| formula | symmetry | system | theory | volume [Å³/atom] | expt. |
|---|---|---|---|---|---|
| FeSi₅ | I4/mcm, no. 140 | biaxially strained by -2% in the (001) plane | MS-PBEl | 13 | - |
| Rh₅Sn₃ | Cmmm, no. 65 | biaxially strained by -3.6% in the (001) plane | PET-MAD-S 1.6 (machine-learned potential) | 15 | - |
| AuSbSe | C2/m, no. 12 | - | DFT (r2SCAN) | 26 | - |
| CoNi | R-3m, no. 166 | - | optB86b-vdW | 11 | - |
| CaPdO₃ | P6₃/mmc, no. 194 | - | SevenNet-0 (machine-learned potential) | 13 | - |
| alpha-KrF2 | I4/mmm | - | HSE06+D3 | 20 | - |
| Co₃GaVSe₈ | R3m, no. 160 | - | DFT (PBEsol) | 18 | - |
| VMo₈ | I4/mmm, no. 139 | biaxially strained by +0.8% in the (001) plane | BEEF-vdW | 16 | - |
| Mg₃Cu₄Sn | I4/mmm, no. 139 | - | PET-OMat-S (machine-learned potential) | 16 | - |
| VRu₃ | I4/mmm, no. 139 | - | DFT (PBEsol) | 13 | - |
| SrHfO₃ | Cmcm, no. 63 | - | MACE-MPA-0 (machine-learned potential) | 14 | - |
| CoNiV₂Sb₄ | P-3m1, no. 164 | - | DFT (r2SCAN) | 18 | - |
| In₂Al₅As₆Sb | R3m, no. 160 | +1.5% uniaxial strain parallel to [1-100] | PET-MAD-S 1.6 (machine-learned potential) | 25 | - |
| ordered Zr₀.₅Ti₁.₅B | P-1, no. 2 | - | PET-MAD-S 1.6 (machine-learned potential) | 14 | - |
| Cd2Hg3Te5 | I-4m2 | - | PET-OMat-S (machine-learned potential) | 37 | - |
| MgAu₂F₁₂ | P-4m2, no. 115 | under 1 GPa | r2SCAN+D3(BJ) | 14 | - |
| Rb2HgF6 | Fm-3m | - | DFT (r2SCAN) | 18 | - |
| Ti2TaVN2 | P4mm | -1.5% biaxial strain in the (100) plane | PET-OMat-S (machine-learned potential) | 12 | - |
| Ba3CaHf2O8 | P-3m1 | - | DFT (r2SCAN) | 18 | - |
| Ag₃Au₃In₂ | C2, no. 5 | - | DFT (PBEsol) | 18 | - |
| NbS | Fm-3m, no. 225 | - | DFT (PBEsol) | 16 | NbS (P-6m2): volume = 15.55 Å³/atom (diffraction) |
| BaAg2SnSe4 | I-42m | - | hybrid DFT (HSE06) | 29 | BaAg2SnSe4 (I222): volume = 27.81 Å³/atom (298 K, diffraction) |
| Hf2CrRh | P4/mmm | - | PET-OMat-S (machine-learned potential) | 17 | - |
| Li₂ZnBr₂I₂ | P1, no. 1 | - | DFT (PBEsol) | 30 | - |
| Ag8Ge | I4/mmm | - | hybrid DFT (HSE06) | 18 | - |
| ordered Al₀.₅In₀.₅ | Pmma, no. 51 | - | GAM | 20 | - |
| BiNiO₃ | R3c, no. 161 | - | GAM | 12 | - |
| Au2HgGeS4 | I-42m | - | vdW-DF | 25 | - |
| Mg₂SnSe₄ | Fd-3m, no. 227 | biaxially strained by +1.6% in the (001) plane | DFT (LDA) | 24 | - |
| C2H6Cl5TaTe | Cmc21 | at 2 GPa | r2SCAN+rVV10 | 15 | C2H6Cl5TaTe (Cmc21) at ambient pressure: volume = 17.25 Å³/atom (100 K, diffraction) |
| K2SnHfSe4 | Cmmm | P2/m order with 62% unlike pairs | DFT (r2SCAN) | 29 | - |
| HgSiSe | P3m1, no. 156 | under 3 GPa | MS-PBEl | 21 | - |